Simulation summary

A neutral sulfur-on-tin antisite in PbS2Sn (R-3m, rhombohedral) (32-atom cell, from the pure elements) was studied in PET-OMat-S (machine-learned potential), where its ΔE_f equals 2.33 eV. Within r2SCAN+D3(BJ), a neutral ruthenium interstitial in K4N6O12Ru (R-3, rhombohedral) (46-atom cell, from the pure elements) is found to have a ΔE_f of 2.21 eV. Within hybrid DFT (HSE06), InNi3 (Pm-3m, cubic) is found to have an average DOS within approximately ±0.4 eV of the Fermi level of 0.329 states/eV per atom, a spin polarization near the Fermi level of -13.03 % and a largest local magnetic moment (spin contribution) of 0.569 μB. CdMgS2 (Pmc21, orthorhombic) was studied in hybrid DFT (HSE06), where its mean atomic volume equals 24.0 Å³ per atom. Within DFT (PBEsol), mercury substituting for silver in AgAs2Ga3Se2 (P-4m2, tetragonal) (1 in 4) is found to have a substitutional energy of 0.40 eV. Fluorine substituting for oxygen (site 3 of 4) in Ca3Mn2O7 (Cmc21, orthorhombic) (1 in 28) was studied in r2SCAN+rVV10 (remark: not the ground state), where its calculated maximum bandgap in the neighbourhood of the Fermi energy equals 0.665 eV and its calculated energy separation between the highest filled and lowest empty states equals 0.000 eV. Experimentally, undoped Ca3Mn2O7 (Cmc21) has a band gap of 1.29 eV (polycrystal, 295 K, diffuse reflectance). A neutral vacant oxygen site (2-fold site) in Bi2NaO6Ta (R3, rhombohedral) (40-atom cell, from the pure elements) was studied in DFT (PBEsol), where its ΔE_f equals 4.83 eV. The (010) surface of Li2ZrO3 (Cmmm) (19.0 Å film) was studied in vdW-DF-cx, where its electron affinity (EA) equals 2.41 eV. Ag5Cu4 (Fmmm, orthorhombic) was studied in MEAM (force field), where its mean atomic volume equals 14.6 Å³ per atom. CCrMo (Ima2, orthorhombic) was studied in RPA@r2SCAN, where its mixing enthalpy with respect to I4/mcm Cr2C and I4/mcm Mo2C equals 44.77 meV/atom. A neutral Nb-on-Ta antisite (site 1 of 3) in Ta5NbMo6 (Immm) (24-atom cell, from the pure elements) was studied in hybrid DFT (HSE06) (remark: doubtful: it includes the strain energy of another functional's geometry), where its ΔE_f equals 0.13 eV. Within DFT (PBEsol), the (101) surface of Tb2BiO2 (I4/mmm) (7.4 Å film) is found to have a work function of 2.67 eV. Within DFT (PBEsol), Hf substituting for Sc in ScZrCoZn (F-43m) (1 in 8) is found to have an average DOS within approximately ±0.4 eV of the Fermi level of 0.827 states/eV per atom, a spin polarization near the Fermi level of 0.97 %, a total spin moment per cell of 0.356 μB and a largest local magnetic moment (spin contribution) of 0.500 μB. Within DFT (PBEsol), a (110)-oriented surface of PtRh3 (P4/mmm, tetragonal) (3.8 Å film) is found to have a work function of 5.53 eV. Within hybrid DFT (HSE06), a (100)-oriented surface of N5Ti4 (I4/m, tetragonal) (6.6 Å film) is found to have a calculated band gap of 0.00 eV. A neutral vacant niobium site (next to 12 Fe and 4 Nb) in AlCoFe7Nb3 (P3m1, trigonal) (36-atom cell) was studied in TASK (remark: not the ground state), where its average DOS within approximately ±0.4 eV of the Fermi level equals 0.612 states/eV per atom, its spin polarization near the Fermi level equals -7.11 %, its total spin moment per cell equals 47.96 μB and its largest local magnetic moment (spin contribution) equals 2.701 μB.